DFT results

## ZrTi3B2S2 (P3m1)
HSE06 results
average DOS within approximately ±0.2 eV of the Fermi level: 0.385 states/eV per atom

## Be2CdZnTe4 (I-4)
PBEsol results
remark: without LO-TO splitting
highest phonon wavenumber at q = 0 (without LO–TO splitting): 474 cm^-1

## K4CdN2 (R-3m)
PBEsol results
volume: 24.6 Å³ per atom

## YVO4 (yttrium orthovanadate) (I4_1/amd)
r2SCAN results
lattice thermal conductivity (κxx + κyy + κzz)/3 at 300 K: 9.318 W/m-K
phonon thermal conductivity κph in the plane normal to c at 300 K: 8.212 W/m-K
lattice thermal conductivity κL along c at 300 K: 11.53 W/m-K
average lattice thermal conductivity of the isotopically pure crystal at 300 K: 9.329 W/m-K
experimental value: thermal conductivity 9.5 W/(m K) (single crystal, along c, undoped, approximate literature average), thermal conductivity 8.9 W/(m K) (in the basal plane, 295 K, quasi-one-dimensional flash method), thermal conductivity 12.1 W/(m K) (along c, 295 K, quasi-one-dimensional flash method)

## YSH (P6_3/mmc), (11-20) plane strained biaxially by +2%, remaining dimensions unchanged
HSE06 results
theoretical minimum vertical band gap: 2.902 eV
E_strain: 8.420 meV/atom
mean in-plane normal stress in the tension-positive convention: 4.282 GPa

## NbTiPtSe6 (P3m1)
rVV10 results
second-order elastic constant C33: 40.98 GPa
second-order elastic constant C44: 14.95 GPa
ν_VRH: 0.261

## Nb4GeSn3 (P-43m)
r2SCAN results
volume: 29.4 Å³ per atom

## GaAl3As3Sb (R3m)
optPBE-vdW results
harmonic average of the effective mass of holes over crystal directions: 0.143 m_e
maximum zone-centre phonon frequency ω_max of the modelled cell: 360.4 cm^-1

## ordered Cd0.5Hg0.5Se (Cm)
Stillinger-Weber (force field) results
volume: 27.9 Å³ per atom

## SrHfF6 (Fm-3m)
SCAN+rVV10 results
heat of formation: -4.17 eV per atom

## CaSn2Se3 (P-3m1)
SCAN+rVV10 results
volume: 27.0 Å³ per atom

## VSn2Se4Te2 (C2/m)
r²SCAN+rVV10 results
remark: not the ground state
volume: 25.9 Å³ per atom

## TaCo2Al (Fm-3m)
M06-SX results
total magnetic moment per atom: 0.50 μB per atom
experimental value: saturation moment per atom 0.375 μB (L2_1)

## In2GaTe2Se (P-3m1)
LDA results
volume: 25.1 Å³ per atom

## CaGa2Se2Te2 (C2)
PET-OMAD-S (machine-learned potential) results
heat of formation: -0.77 eV per atom

## Sc3AlO (Pm-3m)
MACE-MPA-0 (machine-learned potential) results
lowest optical-branch frequency at the BZ center (negative for an imaginary mode): 147.6 cm^-1

## Cd2OSe (P3m1), at 1 GPa
r²SCANh results
volume: 21.6 Å³ per atom

## CaTaIr2Al (I-4m2)
PET-OMat-S (machine-learned potential) results
volume: 19.5 Å³ per atom

## TiNb4 (Fmmm)
LDA results
average DOS within approximately ±0.4 eV of the Fermi level: 1.404 states/eV per atom

## MgCd2ZnTe4 (R3m)
LDA results
heat of formation: -0.48 eV per atom

## In2Al5As7 (R3m)
GAM results
heat of formation: 0.11 eV per atom

## Mn2CoGe (F-43m)
PET-OMat-S (machine-learned potential) results
volume: 11.8 Å³ per atom

## Ag2ZnPbSe4 (I-42m), at 3 GPa
HSE06 results
lowest optical-branch frequency at the BZ center (negative for an imaginary mode): 27.76 cm^-1

## ordered Ba0.5Sr0.5Ni2 (Immm)
r²SCAN+rVV10 results
heat of formation: 0.12 eV per atom

## LaCl (lanthanum monochloride) (C2/m)
HSE12s results
average DOS within approximately ±0.4 eV of the Fermi level: 1.002 states/eV per atom

## ordered Sr0.5Ca0.5O (I4_1/amd), -3% uniaxial strain parallel to [110]
HSE06 results
theoretical bandgap: 4.98 eV

## Cd2Zn2S3Se (Pm), on the lattice of Mg2Zn2S3Se
PBEsol results
εs: 9.1

## SnCSi3 (Cm)
PET-OMAD-S (machine-learned potential) results
GH: 57.07 GPa
isotropic Young's modulus in the Voigt–Reuss–Hill (VRH) scheme: 143.6 GPa
maximum zone-centre phonon frequency ω_max of the modelled cell: 777.2 cm^-1
ν_VRH: 0.258
empirically estimated Vickers hardness: 8.618 GPa
polycrystalline longitudinal elastic wave velocity vl: 6.586 km/s

## MgCd2Zn2S5 (Imm2), +1% biaxial strain in the (001) plane
mBJ results
theoretical minimum vertical band gap: 3.151 eV

## CdAc2O4 (I4/mmm)
MACE-MPA-0 (machine-learned potential) results
remark: without LO-TO splitting
highest phonon wavenumber at q = 0 (without LO–TO splitting): 650 cm^-1

## CaCo2P2 (I4/mmm)
BEEF-vdW results
lowest optical-branch frequency at the BZ center (negative for an imaginary mode): 190.2 cm^-1

## AgAlS2 (silver aluminum sulfide) (P3m1)
optB88-vdW results
volume: 18.8 Å³ per atom
experimental value: volume 18.14 Å³/atom (diffraction)